Task: estimate the r2SCAN+DMFT at 600 K with no U on the anions result for rhombohedral Mn3Ni5O12 [R-3] (double counting: following, bands: r2scan, kelvin: 600, wavelength: 633).
Answer: reflectivity at 633 nm (DMFT) 25 %, DMFT-calculated linear absorption coefficient for 633 nm light 13.4 per μm, optical absorption edge of the insulator at α = 5 μm⁻¹ from dynamical mean-field theory 0.8 eV and DMFT-calculated solar absorptivity of the insulator at a film thickness of 200 nm 85 %

Task: estimate the strained cells' stresses (r2SCAN+rVV10) result for Mg3CdSb8 [C222] (temperature: 600, bands: hse06, carriers: holes, doping: 19).
Answer: longitudinal elastic constant c_l (input to AMSET) 54 GPa

Task: estimate the Boltzmann equation in r2SCAN+rVV10 result for trigonal InGeTe3 [P-31m].
Answer: fraction of the phonon thermal conductivity carried by interband tunneling at room temperature (r2SCAN BTE) 6.00 %, ratio of maximum to minimum directional lattice thermal conductivity at room temperature from the Boltzmann transport equation with the r2SCAN functional 2.98, minimum principal component of κ_ph(300 K) from the BTE at the r²SCAN level 0.76 W/mK, mean relative spectral width of the phonon modes at room temperature from Boltzmann transport theory at the r²SCAN level 2.70 % and orientation-averaged phonon thermal conductivity at room temperature from r²SCAN Boltzmann transport calculations 1.75 W/mK
In the lab, InGeTe3 (R-3) shows a thermal conductivity of 0.78 W/(m K) (polycrystal, 295 K, laser flash with Dulong-Petit heat capacity).

Task: estimate the r²SCAN result for TcIrSi3 [P-4c2].
Answer: r2SCAN phonon thermal conductivity in the a direction at room temperature from Boltzmann transport theory 4.99 W/mK, lattice thermal conductivity along the b axis at room temperature (BTE, r2SCAN) 4.99 W/mK, lattice thermal conductivity along [001] at room temperature obtained by solving the BTE with r2SCAN force constants 3.64 W/mK, phonon mean free path at 50% cumulative lattice thermal conductivity at room temperature (BTE, r2SCAN) 62.0 nm, direction-averaged phonon thermal conductivity of the isotopically pure crystal at room temperature from the Boltzmann transport equation with r2SCAN 4.56 W/mK and fractional four-phonon contribution to the inverse lifetime of heat-carrying phonons at room temperature from Boltzmann transport theory at the r2SCAN level 5.0 %

Task: estimate the Boltzmann equation in r2SCAN+rVV10 result for Ru2ZrSn [Fm-3m] (temperature: 300) (remark: without scattering by electrons).
Answer: average κ_lat (r2SCAN+vdW, 300 K) 28.5 W/mK, minimum principal component of κ_ph(300 K) from the BTE at the r²SCAN level 28.53 W/mK and ratio of maximum to minimum directional lattice thermal conductivity at room temperature from the Boltzmann transport equation with the r2SCAN functional 1.00

Q: What does r²SCAN give for a (3 3 1)-oriented surface of cubic ZnPdAs [F-43m]?
A: The surface energy is 0.84 J m-2.

Q: What does r²SCAN give for orthorhombic Ti8NiSr18O36 [Fmmm]?
A: The static relative permittivity is 45.2.

Task: estimate the r²SCAN result for a (0001)-oriented surface of hexagonal CuNi2Ba2 [P6_3mc] (no spin).
Answer: surface energy 0.25 J m-2

Task: estimate the HSEsol result for MgGa2SiAs4 [I-42m].
Answer: static relative permittivity 11.9

Task: estimate the r²SCAN result for rhombohedral Ca3CdO8 [R-3].
Answer: average volume per atom 13.0 Å3/atom

Task: estimate the r2SCAN+rVV10 result for triclinic Bi4Pb5Ge2Te13 [P1].
Answer: magnetic moment per atom 0.00 μ_B/atom

Q: What does r²SCAN give for a (1 0 0)-oriented surface of orthorhombic GaMgLi [Pnma]?
A: The surface energy is 0.74 J m-2.

Q: What does HSE06 give for monoclinic Os2GeP2S [Pm]?
A: The calculated energy band gap is 1.19 eV.

Q: What does r²SCAN give for rhombohedral ScTlSe2 [R-3m] (temperature: 300)?
A: The lattice thermal conductivity along [001] at room temperature obtained by solving the BTE with r2SCAN force constants is 0.88 W/mK.

Q: What does r2SCAN+rVV10, with independent particles give for tetragonal Bi3Ga8Sb5 [P-4] (gap: HSE06)?
A: The thickness giving an optical density (OD) of 3 at a wavelength of 193 nm is 51 nm, the film refractive index at 193 nm is 0.79 and the imaginary part of the film's refractive index at 193 nm is 2.26.

Q: What does r²SCAN give for tetragonal GaIrRe2Ge4 [P-4n2]?
A: The modulus of rigidity is 95 GPa and the modulus of elasticity is 244 GPa.

Task: estimate the r2SCAN+rVV10 result for trigonal Au2PdTe6 [P-31m].
Answer: average volume per atom 25.4 Å3/atom

Q: What does PBEsol give for orthorhombic NiRbO2 [Cmcm]?
A: The average volume per atom is 19.1 Å3/atom.

Q: What does r²SCAN give for hexagonal TiLiS2 [P6_3/mmc]?
A: The enthalpy of formation is -1.60 eV/atom.

Q: What does HSE06 give for tetragonal Bi2Mn2CaSrH2 [P4mm]?
A: The maximum local magnetic moment is 4.44 μ_B and the J_s is 0.00 T.

Q: What does r2SCANh give for trigonal Bi2CdYBaLi5Sb2 [P3m1]?
A: The calculated energy band gap is 0.84 eV.

Q: What does r²SCAN give for tetragonal RhCoHf2Sb2 [I-42d]?
A: The magnetic moment per atom is 0.00 μ_B/atom.

Task: estimate the HSE06 result for hexagonal GaSc2KO5 [P6_3/mmc].
Answer: average volume per atom 12.2 Å3/atom

Task: estimate the r2SCAN, an upper bound result for hexagonal BaO [P6_3/mmc].
Answer: ferroelectric double-well depth 0.0 meV atom⁻¹ and energy barrier for polarization reversal 0.0 meV atom⁻¹

Task: estimate the a model fitted to full electron-phonon transport (PBEsol, on bands fitted to HSE06's) result for TmMgAgAs2 [P3m1] (carriers: holes).
Answer: p-type PF_max 14 μW/(cm K²)

Q: What does r2SCAN+rVV10 give for NaSbS2 [C2/c]?
A: The average volume per atom is 23.0 Å3/atom.
When NaSbS2 (P-1) is measured, the volume is 23.95 Å³/atom (diffraction).

Q: What does HSE06 give for cubic CeBaKSbO6 [F-43m]?
A: The calculated energy band gap is 3.78 eV.

Q: What does strained cells' levels (r2SCAN, without spin-orbit coupling) give for CuTeSeI [P21/c] (temperature: 600, bands: hse06, carriers: holes, doping: 19)?
A: The deformation potential E_def of the valence band is 1.3 eV.

Q: What does HSE06 give for tetragonal Al4GaAs5 [I-4]?
A: The calculated energy band gap is 2.07 eV.

Q: What does r2SCAN+rVV10 give for SrY3Te4 [P63mc]?
A: The ρ is 5.83 g/cm³, the decomposition energy ΔE_d (compound minus competing phases) is 29 meV atom⁻¹, the crystal binding energy relative to isolated atoms is 4.77 eV/atom and the density of states at the Fermi level is 0.53 per eV per atom.

Q: What does HSE06 give for monoclinic VMgBiO5 [P2_1/c]?
A: The enthalpy of formation is -2.22 eV/atom.

Q: What does HSE06 give for tetragonal SnMgRb2Te4 [I-42m]?
A: The calculated minimum direct band gap is 1.97 eV.